First-principles data

Li₃Al₂GaO₆ (101̄0) (space group P31m, No. 157), film 4.6 angstroms in thickness by PW91 => ionization potential 6.1 eV
Sc2GaAlO6 (space group R3) by DFT-PBE => density 4.413 g cm⁻³, mean nearest-neighbor separation 1.962 angstrom, a 5.163 angstrom, lattice parameter c 27.64 angstrom, average distance from Ga to its 6 nearest neighbors 2.068 angstrom
Nb₂W₂S₅TeSe₂ (space group Pm, No. 6) by r2SCAN+D3(BJ) (remark: doubtful: the average over energy may be far from the value at the Fermi level itself, and can even change the other way) => N(E) within ~0.4 eV of EF 0.318 states/eV per atom
HfTiTe10 (space group Amm2), sheet, 2 layers by PBE+D3(BJ) => cleaving energy 0.4 J/m²
WS₂ (space group P6₃/mmc, No. 194), ultrathin sheet, 1L by DFT (LDA) => EA 4.1 eV [measured: WS2 (R3m): electron affinity 3.62 eV (film, 1 layer, inverse photoemission with UPS)]
Hf₂SeS₃, ultrathin sheet by HSE03 => EA 5.0 eV
AgTaS₃ (001) (space group Pnma, No. 62), film 12.3 angstroms in thickness by DFT-PBEsol => mean nearest-neighbor separation 2.361 angstrom, slab thickness between the outermost nuclei 10.26 angstrom, separation of the closest pair of atoms 2.241 angstrom
Mg₃Lu, (111)-oriented film, ~10 Å thick, outermost Lu replaced by Sc by DFT (LDA) => N(E) within ~0.2 eV of EF 0.926 states/eV per atom